Simulation summary

With r²SCAN, we obtain for Ba$_{2}$Zn$_{7}$(AsO$_{4}$)$_{6}$ (P-3, #147) a net magnetic moment μ of 0.00 μ_B/atom. Calculations on Fe$_{4}$Pd$_{4}$B (I4/mmm, #139) with r²SCAN yield a ΔE$_{f}$ of -0.01 eV atom⁻¹. Calculations on the Pd$_{5}$B$_{2}$ (201) surface (C2/c, #15) with r²SCAN yield a work function of 4.80 eV. With r²SCAN, we obtain for DyUO$_{4}$ (Fd-3m, #227) a bulk modulus K of 204 GPa. Calculations on WPN (P3m1, #156) with HSE06 yield a net magnetic moment μ of 0.00 μ_B/atom. Calculations on Ti2MoTe2S4 (R-3m) with r²SCAN yield a D$_{calc}$ of 4.73 g/cm3, an energy relative to competing phases of 32 meV/atom, an E$_{coh}$ of 4.58 eV atom⁻¹ and a DOS(E$_{F}$) of 0.13 per eV per atom. Calculations on Mo8Pd4CN5 (P-6m2) with r²SCAN yield an average volume per atom of 11.8 Å3/atom. Calculations on Ca$_{3}$Pb$_{3}$Bi$_{6}$Te$_{16}$ (R-3m, #166) with r2SCAN+rVV10 yield a ΔE$_{f}$ of -0.60 eV atom⁻¹. Calculations on the NbNi$_{8}$ (110) surface (I4/mmm, #139) with GGA-PBEsol yield an E$_{surf}$ of 2.54 J/m2. Calculations on Mg$_{2}$Pd$_{5}$Te (Pbam, #55) with r²SCAN yield a bulk modulus K of 125 GPa. With r²SCAN, we obtain for CsNb$_{5}$W$_{4}$Si$_{18}$N$_{36}$ (P-6, #174) a ΔE$_{f}$ of -1.15 eV atom⁻¹. Calculations on the ditellurium pentoxide (101) surface (P2$_{1}$, #4) with r²SCAN yield an E$_{surf}$ of 0.70 J/m2. With HSE06, we obtain for Cd$_{4}$SiTe$_{6}$ (Cc, #9) a theoretical smallest direct gap of 1.11 eV. With r2SCAN+rVV10, we obtain for the BaSrC$_{3}$ (010) surface (Cm, #8) an E$_{surf}$ of 1.28 J/m2. With r²SCAN, we obtain for Nb$_{6}$CoGa$_{3}$ (Amm2, #38) a highest magnetic moment on any atom of 1.43 μB, a magnetisation μ$_{0M}$ of 0.00 T, an abs((N_↑ − N_↓)/(N_↑ + N_↓)) at E$_{F}$ of 0.00 % and an energy change from FM to the most stable non-FM ordering of -27 meV per magnetic atom. With r²SCAN, we obtain for the W$_{3}$TeS$_{5}$ (100) surface (Pnma, #62) a valence band maximum below the vacuum level of 5.36 eV. With r²SCAN, we obtain for Ga$_{10}$O$_{14}$S (C2/m, #12) a modulus of rigidity (G) of 67 GPa and an E of 179 GPa. Calculations on the Mg$_{13}$GeTe$_{7}$Se$_{7}$ (01-15) surface (R3, #146) with r²SCAN yield an E$_{surf}$ of 0.47 J/m2. With r²SCAN, we obtain for calcium ferrite-type CaAl2O4 (Pnma) a D$_{calc}$ of 3.99 g/cm3, an energy relative to competing phases of 32 meV/atom and an E$_{coh}$ of 6.24 eV atom⁻¹. Measurements on CaAl2O4 (P21/c) find a density of 2.98 g/cm³. Calculations on Co5Ga2C (Cmmm) with r²SCAN (remark: the magnetic order is undecided) yield a net magnetic moment μ of 0.24 μ_B/atom. With r2SCAN+U+rVV10, we obtain for Cu$_{2}$B$_{2}$O$_{5}$ (P-1, #2) a ΔE$_{f}$ of -1.78 eV atom⁻¹. Calculations on BaSr$_{4}$Si$_{2}$HI (I4/mcm, #140) with a learned potential, on a structure that the potential relaxed and DFT didn't yield a volume after relaxation with a machine-learning interatomic potential instead of DFT of 32.70 Å3/atom, a ΔE$_{f}$ with both energy and relaxation from an ML potential instead of DFT of -0.650 eV atom⁻¹ and a ML-potential decomposition energy (negative if stable, structure relaxed by the potential and not by DFT) of 119 meV/atom. With r²SCAN, we obtain for the Ni$_{4}$GeAs (110) surface (Pnma, #62) (spin-restricted) a work function of 4.82 eV. With r²SCAN, we obtain for farringtonite trimagnesium phosphate an average volume per atom of 12.2 Å3/atom. In the lab, it shows a volume of 10.99 Å³/atom (diffraction). Calculations on SrIr2BeB (Fdd2) with GGA-PBEsol yield a modulus of rigidity (G) of 51 GPa and an E of 136 GPa. With r²SCAN, we obtain for Mg$_{3}$Zr$_{2}$S$_{5}$ (P6$_{3}$/mmc, #194) a D$_{calc}$ of 3.91 g/cm3, an energy relative to competing phases of 41 meV/atom, an E$_{coh}$ of 4.84 eV atom⁻¹ and a DOS(E$_{F}$) of 0.03 per eV per atom. With r²SCAN, we obtain for the Ta$_{5}$N$_{6}$ (11-20) surface (P6$_{3}$/mcm, #193) an E$_{surf}$ of 2.34 J/m2. Calculations on lead hafnate (R-3c, #167) (element: O, temperature: 1200, vacancies: 2) with PET-MAD corrected by r2SCAN+U, by classical dynamics yield a log10 of the O tracer diffusion coefficient (or its upper bound) at 1200 K with 2% O vacancies, from MD with a DFT-corrected potential of -7.24 cm²/s, a log₁₀ σ_O (ionic, 1200 K, 2% of O sites vacant, value or upper limit) of -1.81 log₁₀ of S/cm and an activation energy of oxygen self-diffusion with 2% vacancies on the oxygen sublattice from molecular dynamics with a DFT-corrected interatomic potential of 0.60 eV. With r²SCAN, we obtain for cubic SrVO$_{3}$ a ΔE$_{f}$ of -3.04 eV atom⁻¹. Calculations on La$_{2}$Ti$_{2}$SiO$_{9}$ (C2/m, #12) with HSE06 with spin-orbit coupling where it matters, over all directions yield an electron effective mass m* of 2.30 m_e. With r²SCAN, we obtain for the calcium orthovanadate (201) surface (C2/m, #12) an E$_{surf}$ of 0.71 J/m2. Calculations on CdIn2SnN4 (I-42m) with HSE06+D3 yield a ΔE$_{f}$ of 0.08 eV atom⁻¹.